Computed values

At the r2SCAN, harmonic level, Hf2SnN MAX phase (space group P63/mmc) shows a minimum optical phonon frequency at q = 0 (r2SCAN, imaginary given as negative) of 54 cm^-1, a largest vibrational wavenumber at the Brillouin-zone centre (r2SCAN, LO shift omitted) of 515 cm^-1, a r2SCAN frequency of the softest cell-doubling mode (imaginary shown as negative) of 32 cm^-1, a phonon ω_min (r2SCAN, negative if imaginary, else 0) of 0 cm^-1, a phonon cutoff frequency from r2SCAN of 523 cm^-1 and a phonon DOS centroid (r2SCAN) of 214 cm^-1.
At the DFT (PBEsol) level, Mg₃Ti₉O₂₀ (space group Cm) (remark: the magnetic order is undecided) shows a largest site-resolved magnetic moment of 0.25 μ_B, a μ_0M_s of 0.03 T, an absolute value of the spin polarization at EF of 42 % and an energy by which FM order is favored over the best competing order of 1 meV per magnetic atom.
At the DFT (r2SCAN) level, Na₃CuO₂ (space group P4₂/mnm) shows a total magnetic moment per atom of 0.0 Bohr magnetons per atom.
According to r2SCAN+rVV10, ScGeSe (space group R-3m) has a formation energy from the elements of -1.2 eV per atom.
At the DFT (LDA) level, a (101̄2) slab of La₅Si₃ (space group P6₃/mcm) shows an E_vac − EF of 3.1 eV.
According to DFT (r2SCAN), Nb₄GaC₂ (space group P6₃/mmc) has a formation energy from the elements of -0.6 eV per atom.
At the hybrid DFT (HSE06) level, Bi2O2S (space group Pnnm) shows a total magnetic moment per atom of 0.0 Bohr magnetons per atom.
At the DFT (r2SCAN) level, yttrium molybdate (Y₂Mo₃O₁₂) (space group C2/c) shows a theoretical density of 4.80 g/cm3, an energy above the lowest-energy combination of other phases of -16 meV atom⁻¹ and an energy of cohesion of 6.21 eV per atom. Experiment gives Y2Mo3O12 (tetragonal, P-421m) a density of 4.79 g/cm³.
According to DFT (r2SCAN), a (001) slab of Zr₂IrZn (space group P2₁/m) has a surface energy of 1.8 J/m².
According to r2SCAN+rVV10, a (111) slab of Pb₂InI₅ (space group I4/mcm) has a surface energy of 0.3 J/m².
According to DFT (r2SCAN), Na₂ThSe₃ (space group C2/m) has an optical dielectric constant calculated with r2SCAN of 5.13.
According to r2SCAN+rVV10, AgAuTeSe₃ (space group P2₁/m) has a formation energy from the elements of -0.1 eV per atom.
At the DFT (r2SCAN) level, a (101̄4) slab of HfTiCN (space group R3m) (remark: on the second side of (10−14), with the saddle 0.59 eV below the gas) shows an Ea(H₂O(g) dissociative adsorption, r2SCAN) of 0.00 eV.
According to DFT (r2SCAN), ZrTa3C4 (space group I4/mmm) has a minimum plasma frequency over all directions of 6.15 eV, a largest principal value of the plasma frequency tensor of 7.33 eV, an a-axis plasma frequency of 7.33 eV, an unscreened plasma frequency along b of 7.33 eV, a plasma frequency ωp along c of 6.15 eV and a square root of the Fermi-surface average of v_F² of 8.55 10⁵ m/s.
According to DFT (r2SCAN), D019 Zr₃Al has a formation energy from the elements of -0.3 eV per atom.
At the r2SCAN+rVV10 level, wolframite indium tantalate (space group P2/c) shows a volume of 12 Å3/atom. In experiments on it, the volume is 11.98 Å³/atom (diffraction).